Calculated properties

* (001)-oriented Br5K2Sb surface [#5], film 15.7 angstroms in thickness: DFT-LDA calculated band gap 1.5 eV
* (110)-oriented Cs2NiPt2Se4 surface [#69], film 5.7 angstroms in thickness: HSE12s calculated band gap 0.4 eV
* AlNi4SbZr2 [#12]: GGA-PBEsol calculated band gap 0.0 eV
* (110)-oriented AlCuMnPt surface [#216], film 10.6 angstroms in thickness: HSE calculated band gap 0.0 eV
* Sr2AuN [R-3m], (11-20) surface, 7.6 Å film: HISS calculated band gap 1.2 eV
* MnSi2 (manganese disilicide) [#139]: BLYP+SOC calculated band gap 0.0 eV
* LaSSe [#8]: HSE calculated band gap 2.3 eV
* BiSbSnTe4 [#10], atomically thin sheet, 1 ML: HSE calculated band gap 1.0 eV
* Cu2GaRhSc4 [#166]: HSE calculated band gap 0.0 eV
* α-PbO2 [Pbcn]: HSE calculated band gap 0.2 eV; vs experiment: PbO2 (β, P42/mnm): optical gap 1.7 eV
* (100)-oriented Fe8Pt surface [#139], film 12.8 angstroms in thickness: HSE calculated band gap 0.0 eV
* At2Pb [#166], atomically thin sheet, thickness of 2 layers: LDA (VWN) calculated band gap 1.7 eV
* Al5Cu2Ni2Ru, (110)-cut slab, ~8 Å thick, indexed on the ordered crystal's axes: r²SCAN calculated band gap 0.0 eV
* AgAl [P21/m], (001) surface, 13.3 Å film: HSEsol calculated band gap 0.0 eV
* BiSiTe3 [#148], atomically thin sheet, thickness of 3 layers: r²SCAN calculated band gap 1.3 eV; vs experiment: bulk BiSiTe3 (R-3): band gap 0.25 eV (infrared absorption edge)
* W4Te3Se9 [P1]: HSE calculated band gap 0.0 eV
* CaIrY, (110)-cut slab, t ≈ 7 Å, outermost Ca atoms replaced with La: vdW-DF2 calculated band gap 0.0 eV
* Hf2TiNi [P4/mmm], (110) surface, 4.4 Å film: r2SCAN+rVV10 calculated band gap 0.0 eV
* Ba3CaSr3 [#176]: HSE calculated band gap 0.0 eV
* IrSbTe [#29]: LAK calculated band gap 0.9 eV
* (100)-oriented ordered HfTa0.5Nb0.5Ge surface [#71], film 3.8 angstroms in thickness: GGA-PBEsol calculated band gap 0.0 eV
* CsIBr2 (cesium dibromoiodide) [#166], (10-10) face, film 14.8 angstroms in thickness: HSE calculated band gap 3.0 eV
* ordered BeIn2Si0.5Ge0.5N4 [#38]: EV93 calculated band gap 1.4 eV
* (010)-oriented Cd3S2Se surface [#43], film 12.5 angstroms in thickness: HSE12 calculated band gap 2.6 eV
* HfPtSe2Te2 [Cm], sheet, 1 layer: HSE06+D3(BJ) calculated band gap 0.7 eV
* Mg2Y3Au3Zn [Amm2], (010) surface, 19.5 Å film: HSE calculated band gap 0.0 eV
* Li2O (lithium oxide) [#136], (001) face, film 4.6 angstroms in thickness: evGW0@r2SCAN (remark: doubtful) calculated band gap 5.8 eV; vs experiment: bulk Li2O (Fm-3m): band gap 8.0 eV
* Cu4GeLa2P3 [#115]: r2SCAN+SOC calculated band gap 0.0 eV
* FrTlCl3, (110) film, about 8 Å thick, with Br for the outermost Cl: r²SCAN calculated band gap 2.0 eV
* SrRuSi2 [P21/m], (010) surface, 8.1 Å film: HSE12s calculated band gap 0.0 eV
* KHS (potassium hydrosulfide) [#160], (11-20) face, film 7.4 angstroms in thickness: HISS calculated band gap 4.4 eV
* (110)-oriented In2La2Pd surface [#12], film 11.2 angstroms in thickness: GGA-PBEsol calculated band gap 0.0 eV